* Fe3NiP4O16 (Pm): PBE+U net magnetization 0.2 μB/atom
* CuPt-ordered GaP0.5As0.5 (R3m): PW91 enthalpy of formation -0.4 eV atom⁻¹
* W3Ta3PtAg (Pmmm), -2.25% biaxial strain in the (001) plane: r2SCAN meta-GGA longest Pt–neighbour distance in the first coordination sphere 3.356 Å, lattice strain Δd/d0 of the (001) planes 2.337 %
* RuCo5Ni (Cm), +1.2% uniaxial strain along [010]: PET-OMat-S (machine-learned potential) mean atomic volume 11 Å³ per atom
* C15 HfV2 (Fd-3m): rVV10 N(E) within ~0.2 eV of EF 2.265 states/eV per atom
* ordered Hf0.2Ti0.8S0.6Se1.4 (P3m1), -1.2% biaxial strain in the (0001) plane: r2SCAN meta-GGA calculated band gap Eg 0.0 eV
* SiC3 (R3m), +1.5% biaxial strain in the (0001) plane: PBE0@PBE calculated direct gap Eg,dir 4.940 eV
* ordered K0.5Li0.5NbSe2 (P-3m1), +2% uniaxial strain along [11-20]: SevenNet-0 (machine-learned potential) mean atomic volume 21 Å³ per atom
* LiH2OCl (Cmcm), +1.5% biaxial strain in the (100) plane: WC calculated direct gap Eg,dir 5.603 eV
* MgO (Fm-3m): r2SCAN meta-GGA shear modulus (VRH average) 138.1 GPa, Hill-averaged Young's modulus 326.6 GPa, elastic stiffness constant C11 321.0 GPa, elastic stiffness constant C12 96.32 GPa, elastic stiffness constant C44 158.6 GPa [experiment: shear modulus 130.8 GPa, Young's modulus 332 GPa (polycrystal), C11 286 GPa (single crystal, 298 K, adiabatic), C12 95 GPa (periclase, single crystal), C44 155.7 GPa (rocksalt, quoted experiment)]
* CeNi5 (P6/mmm), at 12 GPa, started as Imm2: r2SCAN meta-GGA (remark: doubtful: it includes the strain energy of another functional's geometry) enthalpy difference with respect to the P6/mmm structure -0.110 meV/atom
* ordered GeS0.5Se0.5 (P4/mmm): rev-vdW-DF2 wavenumber of the lowest-lying optical phonon at the Brillouin zone centre (negative if imaginary) -126.3 1/cm
* Ni2Ge (Pnma), +1.5% biaxial strain in the (010) plane: CHGNet 0.3.0 (machine-learned potential) strain-induced change in total energy 1.473 meV/atom, mean in-plane stress (negative in compression) 1.381 GPa
* ordered Hf0.125Zr0.75Ti0.125N (P2/m): SevenNet-l3i5 (machine-learned potential) mean atomic volume 12 Å³ per atom
* Na2In2O3Se (Imm2): DFT (PBE) (remark: doubtful: the gap is so narrow that the bands may be inverted) electron effective mass m* 0.10 m0
* SrMn2As2 (P-3m1), -0.8% biaxial strain in the (0001) plane: SevenNet-l3i5 (machine-learned potential) strain-induced change in total energy 0.918 meV/atom, mean in-plane stress (negative in compression) -0.882 GPa